## KTlLiRhF6 (F-43m)
vdW-DF-C09 results
atomic volume: 13.4 Å³ per atom

## trigonal Zn$_{4}$HgMg$_{3}$Te$_{8}$ (P3m1), $\mathrm{In_{Zn}}$ center (site 1 of 4), site fraction 1/12
r2SCAN meta-GGA results
a-axis length: 4.480 angstrom
unit-cell parameter c: 29.35 angstrom
average nearest-neighbor distance at the 4-coordinate dopant site: 2.938 angstrom
relative change in volume per atom: 1.649 %

## triclinic USrSe$_{2}$O$_{8}$ (P$\bar{1}$), $\mathrm{F_{O}}$ center (site 5 of 8), site fraction 1/16
HSE06 hybrid DFT results
remark: doubtful
calculated width of the largest electronic gap close to E$_{F}$: 2.354 eV

## triclinic Pd$_{8}$PtAs$_{2}$ (P$\bar{1}$), $\mathrm{V_{As}}$[0] center, 33-atom supercell
r2SCAN meta-GGA results
mean radial displacement of the defect's first coordination shell (positive outward): -0.038 angstrom
largest displacement of a host atom: 0.172 angstrom

## orthorhombic Hg$_{3}$S$_{2}$Se (Cmc2$_{1}$)
r2SCAN meta-GGA results
atomic volume: 27.2 Å³ per atom

## trigonal Co$_{8}$MoNb$_{2}$Ta (P3m1)
r2SCAN meta-GGA results
DOS near E$_{F}$ (about ±0.4 eV): 1.212 states/eV per atom
DOS spin polarization near E$_{F}$: -20.97 %
highest spin moment of any atom: 1.626 μ_B

## spinel Mg$_{2}$GeO$_{4}$, $\mathrm{Ga_{Ge}}$ center, site fraction 1/8
SCAN results
calculated width of the largest electronic gap close to E$_{F}$: 4.011 eV
calculated energy gap between occupied and unoccupied states: 0.000 eV
experiment: Mg2GeO4 (spinel, Fd-3m): optical gap = 5.1 eV (film, spectroscopic ellipsometry)

## tetragonal Ru$_{2}$ZrSi$_{2}$ (I4/mmm), (100) surface plane, 6.1 Å slab
GGA-PBEsol results
calculated VBM–CBM gap: 0.00 eV

## tetragonal Co$_{4}$Mn (I4/m)
HISS results
net spin moment: 2.28 μB/atom

## Sn3PtS8 (R-3m)
TM results
remark: doubtful: it includes the strain energy of another functional's geometry
enthalpy of formation: -0.54 eV/atom

## Li3MoO3F3 (R3)
DFT-LDA results
enthalpy of formation: -2.78 eV/atom

## Ga$_{2}$Mn$_{2}$Si, (0001) slab, thickness t ≈ 10 Å (ordered-cell indices), Pb substitution at the outermost Ga sites
HSE06 hybrid DFT results
net spin moment: 1.25 μB/atom

## trigonal K$_{5}$RbAs$_{2}$ (P3m1), (11$\bar{2}$0) surface plane, 11.5 Å slab
GGA-PBEsol results
ionization potential: 2.37 eV

## Mg2ScZn (P4mm), (110) surface, 13.3 Å film
r2SCAN-L results
remark: doubtful: it includes the strain energy of another functional's geometry
E$_{surf}$: 0.93 J/m²

## SrNi2Ga2 (Fddd)
GGA-PBEsol results
remark: without LO-TO splitting
ω$_{max}$(Γ): 280 1/cm

## monoclinic Zn$_{6}$CdS$_{7}$ (C2), $\mathrm{Cu_{i}}$[0] center, 28-atom cell, μ$_{i}$ = μ$_{i}$(pure element)
r2SCAN+D3(BJ)-ATM results
remark: doubtful: it includes the strain energy of another functional's geometry
defect formation enthalpy ΔH$_{f}$: 3.10 eV

## tetragonal BiIn$_{4}$Te$_{2}$ (I4$_{1}$/amd), $\mathrm{Pb_{Bi}}$ center, site fraction 1/4
HSE06 hybrid DFT results
remark: doubtful
energy of substitution: 0.07 eV

## triclinic GeCr$_{2}$VSe$_{4}$S$_{2}$ (P1)
r2SCAN meta-GGA results
remark: doubtful: it includes the strain energy of another functional's geometry
enthalpy of formation: -0.69 eV/atom

## trigonal CoFe$_{2}$ (P$\bar{3}$m1)
r2SCAN meta-GGA results
net spin moment: 2.40 μB/atom

## PtTe, (101) film, about 14 Å thick, with Se for the outermost Te
HSE06 hybrid DFT results
calculated E$_{g}$^dir: 1.268 eV

## tetragonal Al$_{2}$Ga$_{2}$InP$_{5}$ (I$\bar{4}$m2)
HSE06 hybrid DFT results
calculated width of the largest electronic gap close to E$_{F}$: 2.055 eV
calculated energy gap between occupied and unoccupied states: 2.055 eV

## Mn$_{2}$GeO$_{4}$, (010) slab, thickness ≈ 14 Å
HSE06 hybrid DFT results
remark: not the ground state; doubtful
calculated VBM–CBM gap: 1.66 eV

## triclinic Ga$_{4}$Al$_{2}$PBi$_{3}$Sb$_{2}$ (P1)
revPBE0 results
calculated VBM–CBM gap: 0.69 eV

## TaN (P-62m)
vdW-DF-C09 results
DOS near E$_{F}$ (about ±0.4 eV): 0.106 states/eV per atom

## 14H-PbI$_{2}$, nanosheet, 4-layer stack
DFT-LDA results
calculated VBM–CBM gap: 2.11 eV
experiment: PbI2 (R-3m): band gap = 2.98 eV (film, 1 layer, scanning tunnelling spectroscopy)

## orthorhombic Al$_{3}$PtTaTi (Amm2)
PET-OMAD-S (machine-learned potential) results
atomic volume: 15.4 Å³ per atom

## tetragonal SnIn$_{3}$ (I4/mmm), (100) surface plane, 9.4 Å slab
HSE06 hybrid DFT results
calculated VBM–CBM gap: 0.00 eV

## Hf2C (R-3m)
DFT-LDA results
remark: doubtful: it includes the strain energy of another functional's geometry
enthalpy of formation: -0.71 eV/atom

## orthorhombic FeLa$_{3}$C$_{3}$ (Cmcm), (010) surface plane, 10.6 Å slab
GGA-PBEsol results
work function φ: 2.22 eV

## Al$_{3}$CoNb$_{2}$, (10$\bar{1}$0) slab, ca. 13 Å thick, in the ordered crystal's own setting
optB88-vdW results
work function φ: 4.26 eV

## Z phase (CrNbN), $\mathrm{Pb_{Nb}}$ center, site fraction 1/8
r2SCAN meta-GGA results
a-axis length: 3.042 angstrom
unit-cell parameter c: 7.394 angstrom
average nearest-neighbor distance at the 5-coordinate dopant site: 2.406 angstrom
relative change in volume per atom: 2.718 %

## Yb3AuIn3Ge2 (P-62m), (10-10) surface, 12.6 Å film
GAM results
DOS near E$_{F}$ (about ±0.2 eV): 0.401 states/eV per atom